Computed values

Calculations on NiCu (P-6m2, No. 187) (-2% (0001) biaxial strain) with PBEsol (remark: doubtful) yield an atomic volume of 11 Å³ per atom.
Calculations on In3GaSb4 (Pm, No. 6) with mBJ (remark: doubtful: so small a gap may close between the k-points) yield a calculated band gap of 0.0 eV.
Calculations on CrFe2Al (Fm-3m) with PBEsol yield a net magnetic moment μ of 0.2 μB/atom. Experimentally, it has a saturation moment per atom of 0.3952 μB (2 K, SQUID).
Calculations on Hf3CoRu2B3 (Amm2, No. 38) (+2% (100) biaxial strain) with PBEsol yield an a-axis length of 3.144 Å, a b lattice parameter of 11.29 Å, a lattice constant c of 6.392 Å, a mass per unit volume of 12.14 g/cc, an average nearest-neighbor distance ⟨dNN⟩ of 2.356 Å and a shortest Hf–neighbor distance in the first coordination shell of 2.498 Å.
Calculations on SbTaO4 (Cmmm, No. 65) with PBE yield an average electron effective mass of 0.43 m_0.
With PET-OMat-S (machine-learned potential), we obtain for Cd6SSe2Te3 (P3m1, No. 156) a softest optical mode frequency at q = 0 (negative if unstable) of 18.90 cm-1.
With PBE+D3, we obtain for 2H-SnS2 (-1.6% (0001) biaxial strain) a strain energy per atom of 5.972 meV atom⁻¹ and an average of the two in-plane principal stresses (tension taken as positive) of -2.483 GPa.
Calculations on HfCrN2 (P-6) with PBEsol yield an average DOS within approximately ±0.4 eV of the Fermi level of 0.460 states/eV per atom.
Calculations on EuTl16Al12 (I-43m, No. 217) with PBE+U yield a net magnetic moment μ of 0.3 μB/atom.
Calculations on Sr2CrCoO6 (P4/mmm, No. 123) with WC (remark: doubtful: it includes the strain energy of another functional's geometry) yield a formation energy from the elements of -2.3 eV/atom.
Calculations on Sn2CGe (P3m1) with r²SCAN (remark: without LO-TO splitting) yield a maximum zone-center phonon frequency (no LO-TO splitting) of 532 cm-1.
With PET-OMAD-S (machine-learned potential), we obtain for InSc2AlO6 (R3, No. 146) ((0001) plane strained biaxially by +1.5%, remaining dimensions unchanged) a strain energy per atom of 7.085 meV atom⁻¹ and an average of the two in-plane principal stresses (tension taken as positive) of 6.677 GPa.
Calculations on Sc2Se3 (R-3m, No. 166) with PBE+D3(BJ) yield an atomic volume of 23 Å³ per atom.
With PBE+U, we obtain for KNa3MnO4 (P-1, No. 2) an a-axis length of 5.860 Å, a b lattice parameter of 5.955 Å and a lattice constant c of 8.478 Å.
With HSE06, we obtain for InGaAl2S5O (P1, No. 1) (-1.5% (001) biaxial strain) a calculated band gap of 2.6 eV.
With r²SCAN, we obtain for VS2 (P-3m1, No. 164) (remark: doubtful: it includes the strain energy of another functional's geometry) a ΔE (vs. Imma phase) of -191.6 meV atom⁻¹.
Calculations on ZrTiO4 (P-42_1m, No. 113) with PBEsol yield a calculated minimum direct band gap of 2.361 eV. Experiment gives ZrTiO4 (alloy, Pbcn) a band gap of 3.65 eV (diffuse reflectance at room temperature).
Calculations on Sb4S3Se3 (P2_1/m, No. 11) (+0.5% (001) biaxial strain) with PBE+D3(BJ) yield an atomic volume of 25 Å³ per atom.
With PBE, we obtain for Al2B3N4P (Imm2, No. 44) (applied [001]–[100] shear of +2.25%) a strain energy per atom of 2.853 meV atom⁻¹ and a σ_shear of 4.561 GPa.
Calculations on Ga5AlP5As (Cm, No. 8) with MACE-MPA-0 (machine-learned potential) yield an atomic volume of 21 Å³ per atom.
Calculations on SiGe (Cm, No. 8) (-0.8% (010) biaxial strain) with PBE yield a strain energy per atom of 1.582 meV atom⁻¹ and an average of the two in-plane principal stresses (tension taken as positive) of -1.419 GPa.
Calculations on Pb2LaTaO6 (Amm2, No. 38) with PBE yield a formation energy from the elements of -2.3 eV/atom.
With PBEsol, we obtain for Sr4RhSbO8 (C2/m, No. 12) a ⟨d⟩ from the Sb site to its 6 NNs of 1.984 Å.
Calculations on RbP3C5 (Amm2, No. 38) (keeping the RbB3C5 lattice) with PBEsol yield an average DOS within approximately ±0.2 eV of the Fermi level of 0.287 states/eV per atom.
Calculations on rhombohedral LaAlO3 with PBEsol (remark: doubtful) yield a direction-averaged hole mass mh (harmonic mean) of 1.604 m_0.
With PBE+D3(BJ), we obtain for ZrMoSe2Te2 (P3m1, No. 156) (keeping the WMoSe2Te2 lattice) an average nearest-neighbor distance ⟨dNN⟩ of 2.655 Å and a ⟨d⟩ from the Zr site to its 6 NNs of 2.773 Å.
With PBE, we obtain for HgGa2Te4 (I-4, No. 82) a single-crystal elastic constant C33 of 39.99 GPa, a single-crystal elastic constant C44 of 21.17 GPa, a νH of 0.246, a polycrystalline P-wave velocity of 2.751 km s⁻¹, an aggregate shear-wave velocity VS of 1.596 km s⁻¹ and a ΘD (elastic) of 163.3 K.
Calculations on ZrSiC2 (P63mc) with PBEsol yield a calculated band gap of 0.6 eV.
With Stillinger-Weber (force field), we obtain for wurtzite ZnSe (+2.4% (10-10) biaxial strain) (remark: without LO-TO splitting) a maximum zone-center phonon frequency (no LO-TO splitting) of 330 cm-1. When unstrained ZnSe (zinc blende, F-43m) is measured, the highest zone-centre phonon is 205 cm⁻¹ (powder, 300 K, Raman scattering).
Calculations on GaAlO3 (Pmn2_1, No. 31) ((001) plane strained biaxially by +1%, remaining dimensions unchanged) with PBEsol yield an average electron effective mass of 0.39 m_0.
With PBEsol, we obtain for InGaO3 (R3c) an atomic volume of 11 Å³ per atom. In experiments on InGaO3 (P63/mmc), the volume is 11.42 Å³/atom (diffraction).
With r²SCAN, we obtain for Ag5NiSn2 (Pmm2) (+6.75% shear strain between [001] and [010]) a calculated band gap of 0.0 eV.